Simulation summary

B2 W₀.₅Mo₀.₅ | DFT-r2SCAN | ρ(300 K) 6.2 μΩ cm
GeMgSr (P6̄m2, #187) | PET-OMat-S (machine-learned potential) | elastic stiffness constant C44 17.12 GPa | Hill-averaged Poisson ratio 0.262 | longitudinal sound velocity vl (polycrystalline) 3.947 km/s | transverse sound velocity vt of the polycrystalline aggregate 2.240 km/s | Debye temperature from elastic constants 242.7 K
YTlSe2 (R-3m) | SevenNet-0 (machine-learned potential) | atomic volume 29.6 Å^3/atom
Ag₃Ir (Pm3̄m, #221) | WC (remark: doubtful: it includes the strain energy of another functional's geometry) | enthalpy of mixing ΔH_mix with respect to pure Fm3̄m iridium and Fm3̄m silver 413.7 meV/atom
NaSr (Pm3̄m, #221) | DFT-PBEsol | D(E) averaged from about 0.2 eV below to about 0.2 eV above EF 0.777 states/eV per atom | average Fermi velocity 6.045 10⁵ m/s | direction-averaged Drude plasma frequency 4.420 eV | ⟨ρλ⟩ (orientational average) 16.74 10⁻¹⁶ Ω m²
W2CSi (P-6m2) | DFT-PBEsol | Debye temperature from elastic constants 516.2 K
BiCa₂NSr (P4/mmm, #123) | DFT-PBEsol | Debye temperature from elastic constants 331.9 K
antiperovskite InNNi₃ | PBE+rVV10L | D(E) averaged from about 0.2 eV below to about 0.2 eV above EF 0.380 states/eV per atom
CaNi₂P₂ (I4/mmm, #139) | DFT-PBEsol | a 3.862 Å | lattice parameter c 9.259 Å | density ρ 5.277 g/cm^3 | average nearest-neighbour interatomic distance 2.397 Å [experiment: a = 3.916, c = 9.363 Å]
titanium (Ti) (Fm3̄m, #225), at 12 GPa | DFT-PBEsol | atomic volume 15.3 Å^3/atom [experiment: Ti (P63/mmc) at ambient pressure: volume = 17.64 Å³/atom (diffraction)]
ThCr2Si2-type Co₂ScSi₂ | DFT-PBEsol | a 3.730 Å | lattice parameter c 9.528 Å | density ρ 5.487 g/cm^3 | average nearest-neighbour interatomic distance 2.352 Å | average distance d_avg from Sc to the 16 nearest atoms 2.958 Å
Ag₂AuSn (P3m1, #156) | RPBE | D(E) averaged from about 0.2 eV below to about 0.2 eV above EF 0.304 states/eV per atom
ordered Sn₀.₂₅Si₀.₇₅ (P3m1, #156), -0.8% biaxial strain in the (0001) plane | PET-OMat-S (machine-learned potential) | atomic volume 23.6 Å^3/atom
ordered Sc₀.₅In₀.₅N (R3m, #160) | DFT-PBEsol (remark: without LO-TO splitting) | highest optical phonon frequency at Γ 587 1/cm
AgW₂ (P3̄m1, #164) | RPBE (remark: doubtful: it includes the strain energy of another functional's geometry) | formation energy 0.62 eV atom⁻¹
D022 vanadium trialuminide, +3% biaxial strain in the (001) plane, other dimensions held | PW91 | average Fermi velocity 2.038 10⁵ m/s | strain energy 25.44 meV/atom | mean biaxial stress (tension positive) 8.215 GPa